Computed values

Task: estimate the MS-PBEl result for rock-salt NpSb.
Answer: D(E) averaged from about 0.2 eV below to about 0.2 eV above EF 1.840 states/eV per atom, mean Fermi speed 0.928 10⁵ m/s, spin polarization P close to the Fermi level 91.82 % and highest spin moment of any atom 3.747 μ_B
When it is measured, the ordered moment is 2.5 μB (polycrystal, for Np).

Task: estimate the LDA result for the (001) facet of PtPd8Sn2 (Immm, No. 71) (film 17.8 angstroms in thickness).
Answer: D(E) averaged from about 0.2 eV below to about 0.2 eV above EF 0.615 states/eV per atom

Q: What does GGA-PBEsol give for the (111) facet of CrIr3 (Pm-3m, No. 221) (film 8.7 angstroms in thickness)?
A: The D(E) averaged from about 0.2 eV below to about 0.2 eV above EF is 1.097 states/eV per atom, the spin polarization P close to the Fermi level is 15.88 % and the highest spin moment of any atom is 1.698 μ_B.

Q: What does SCAN+rVV10 give for the (110) facet of Mg2Zr2Ti (I4/mmm, No. 139) (film 8.5 angstroms in thickness)?
A: The D(E) averaged from about 0.2 eV below to about 0.2 eV above EF is 1.163 states/eV per atom.

Task: estimate the vdW-DF3-opt2 result for the (001) surface of Hf2NiC (Cmcm) (10.1 Å film).
Answer: D(E) averaged from about 0.2 eV below to about 0.2 eV above EF 0.628 states/eV per atom

Task: estimate the GGA-PBEsol result for a (100)-oriented film of LaTi2Ga4 (film thickness ~14 Å, plane indexed on the ordered lattice, In replacing the outermost Ga atoms).
Answer: D(E) averaged from about 0.2 eV below to about 0.2 eV above EF 1.092 states/eV per atom

Q: What does GGA-PBEsol give for a (100) film of Pt2ZnGa2 (about 14 Å thick (on the ordered crystal's own axes))?
A: The D(E) averaged from about 0.2 eV below to about 0.2 eV above EF is 0.366 states/eV per atom.

Q: What does HSE06 give for the (10-10) facet of Sc2RhGa3 (P6_3/mmc, No. 194) (film 13.6 angstroms in thickness)?
A: The D(E) averaged from about 0.2 eV below to about 0.2 eV above EF is 0.403 states/eV per atom.

Q: What does GGA-PBEsol give for the (110) facet of Ti2NiAu (P4mm, No. 99) (film 6.7 angstroms in thickness)?
A: The D(E) averaged from about 0.2 eV below to about 0.2 eV above EF is 0.828 states/eV per atom.

Task: estimate the GGA-PBEsol result for the (110) surface of HfTiTe4 (Imma) (8.3 Å film).
Answer: D(E) averaged from about 0.2 eV below to about 0.2 eV above EF 0.227 states/eV per atom

Task: estimate the PBEsol+SOC result for the (100) facet of SrAgVTe3 (P2_1/m, No. 11) (film 7.6 angstroms in thickness).
Answer: D(E) averaged from about 0.2 eV below to about 0.2 eV above EF 0.631 states/eV per atom, highest spin moment of any atom 2.108 μ_B and maximum absolute local orbital moment 0.032 μ_B

Task: estimate the BEEF-vdW result for the (100) facet of ZnGaSnSb3 (Imm2, No. 44) (film 8.8 angstroms in thickness).
Answer: D(E) averaged from about 0.2 eV below to about 0.2 eV above EF 0.263 states/eV per atom

Task: estimate the GGA-PBEsol result for the (110) facet of ordered Sr0.5Ca0.5Ag (P4/mmm, No. 123) (film 5.3 angstroms in thickness).
Answer: D(E) averaged from about 0.2 eV below to about 0.2 eV above EF 0.822 states/eV per atom

Task: estimate the MS1 result for the (110) surface of TiNiAl2 (P4/mmm) (8.0 Å film).
Answer: D(E) averaged from about 0.2 eV below to about 0.2 eV above EF 0.677 states/eV per atom

Task: estimate the r2SCAN+SOC result for the (110) surface of MgLa3Al2 (P4/mmm) (7.9 Å film).
Answer: D(E) averaged from about 0.2 eV below to about 0.2 eV above EF 1.054 states/eV per atom

Task: estimate the r²SCAN result for the (100) surface of Ag3Cu4 (I4/mmm) (5.7 Å film).
Answer: D(E) averaged from about 0.2 eV below to about 0.2 eV above EF 0.308 states/eV per atom

Task: estimate the GGA-PBEsol result for the (10-10) facet of BaPdAg2In4 (R-3m, No. 166) (film 5.4 angstroms in thickness).
Answer: D(E) averaged from about 0.2 eV below to about 0.2 eV above EF 0.469 states/eV per atom

Task: estimate the HSE06 result for the (001) facet of MgIn2 (C2/c, No. 15) (film 6.9 angstroms in thickness) (remark: doubtful).
Answer: D(E) averaged from about 0.2 eV below to about 0.2 eV above EF 0.556 states/eV per atom

Q: What does LDA give for the (100) surface of Hf3Zr2Mn (Cmmm) (4.9 Å film)?
A: The D(E) averaged from about 0.2 eV below to about 0.2 eV above EF is 1.237 states/eV per atom.

Q: What does TASK give for NbPtS2Se2 (Pm, No. 6)?
A: The D(E) averaged from about 0.2 eV below to about 0.2 eV above EF is 0.492 states/eV per atom.

Task: estimate the vdW-DF-cx result for the (110) facet of HfIrCuAl (F-43m, No. 216) (film 4.4 angstroms in thickness).
Answer: D(E) averaged from about 0.2 eV below to about 0.2 eV above EF 1.012 states/eV per atom

Task: estimate the HSE06 result for Mg2CuAl (P4mm).
Answer: D(E) averaged from about 0.2 eV below to about 0.2 eV above EF 0.283 states/eV per atom and mean Fermi speed 12.26 10⁵ m/s

Task: estimate the r²SCAN result for Pt2Ni (I4/mmm).
Answer: D(E) averaged from about 0.2 eV below to about 0.2 eV above EF 0.781 states/eV per atom, mean Fermi speed 5.229 10⁵ m/s, spin polarization P close to the Fermi level -51.84 % and highest spin moment of any atom 1.074 μ_B

Q: What does r²SCAN give for the (110) facet of YMnAu4 (P4/mmm, No. 123) (film 5.0 angstroms in thickness) (remark: doubtful)?
A: The D(E) averaged from about 0.2 eV below to about 0.2 eV above EF is 0.530 states/eV per atom and the spin polarization P close to the Fermi level is -26.37 %.